{"formula": "hexagonal TaPbSe2", "sg": "No. 187", "case": "-1% [11-20] uniaxial strain", "xc": "PBEsol", "calculated band gap [eV]": 0.00, "measured": "unstrained TaPbSe2 (P-6m2): band gap 0 eV (a metal, no gap)"}
{"formula": "La5Bi3", "sg": "P63/mcm", "xc": "r2SCAN", "volume [Å³/atom]": 34.7}
{"formula": "orthorhombic Pt4Ni2Ge3", "sg": "No. 38", "case": "+0.5% [001] uniaxial strain", "xc": "PBEsol", "volume [Å³/atom]": 14.3}
{"formula": "trigonal InGaAlN3", "sg": "No. 156", "case": "+2.4% [11-20] uniaxial strain", "xc": "PBEsol", "mh* (harmonic average over directions) [m_e]": 0.542, "energy difference ΔE with respect to the unstrained lattice [meV atom⁻¹]": 4.771, "longitudinal stress in uniaxial tension (+) or compression (−) [GPa]": 5.188}
{"formula": "monoclinic CoNi3GeSi3", "sg": "No. 6", "case": "ε_biax = +2% in the (001) plane", "xc": "GFN1-xTB (tight binding)", "remark": "doubtful: it relaxed to a cell whose proportions differ from the given one's by over 8%", "volume [Å³/atom]": 13.5}
{"formula": "SnSTe", "sg": "P3m1", "case": "+1% uniaxial strain along [0001]", "xc": "PBE+D3(BJ)", "N(E) within ~0.4 eV of EF [states/eV per atom]": 0.391, "energy difference ΔE with respect to the unstrained lattice [meV atom⁻¹]": 0.171, "longitudinal stress in uniaxial tension (+) or compression (−) [GPa]": 0.232}
{"formula": "triclinic Bi3SbSTe5", "sg": "No. 1", "xc": "r²SCAN+D3(BJ)", "cell parameter a [Å]": 4.312, "b-axis lattice constant [Å]": 7.442, "lattice parameter c [Å]": 10.62, "ρ_calc [g/cm³]": 7.120, "average nearest-neighbor distance [Å]": 2.936, "shortest S nearest-neighbour distance [Å]": 2.545}
{"formula": "monoclinic Ga2AlN3", "sg": "No. 9", "xc": "PBE", "shortest Al nearest-neighbour distance [Å]": 1.900, "longest Al–neighbour distance in the first coordination sphere [Å]": 1.908}
{"formula": "hexagonal NbSSe", "sg": "No. 187", "case": "ordered, space group P-6m2, 5% unlike pairs", "xc": "LDA", "remark": "doubtful: it includes the strain energy of another functional's geometry", "ΔHf [eV/atom]": -1.05}
{"formula": "cubic MnRu2Si", "sg": "No. 225", "case": "cell parameters taken from MnCo2Si", "xc": "SCAN", "magnetic moment per atom [μB per atom]": 0.75}
{"formula": "rhombohedral ordered Rb0.5Li0.5NbO3", "sg": "No. 146", "case": "cell parameters taken from KLiNb2O6", "xc": "HSE06@PBE", "calculated minimum vertical band gap [eV]": 5.952}
{"formula": "rhombohedral Sc2In2Al3N7", "sg": "No. 160", "xc": "LDA", "calculated minimum vertical band gap [eV]": 1.420}
{"formula": "tetragonal Rb3TiF7", "sg": "No. 127", "case": "-1.5% [100] uniaxial strain", "xc": "PBE", "calculated band gap [eV]": 3.10}
{"formula": "HfWC2", "sg": "P4/mmm", "xc": "PET-OMAD-S (machine-learned potential)", "energy difference ΔE with respect to the R-3m ordered configuration [meV atom⁻¹]": 81.34}
{"formula": "orthorhombic Mn3Co2RuGe6", "sg": "No. 65", "xc": "PET-OMat-S (machine-learned potential)", "min. optical phonon freq. at Γ (imag. as negative) [1/cm]": -113.3}
{"formula": "orthorhombic dinickel silicide", "case": "+0.5% [001] uniaxial strain", "xc": "PET-OMAD-S (machine-learned potential)", "energy difference ΔE with respect to the unstrained lattice [meV atom⁻¹]": 0.209, "longitudinal stress in uniaxial tension (+) or compression (−) [GPa]": 1.261}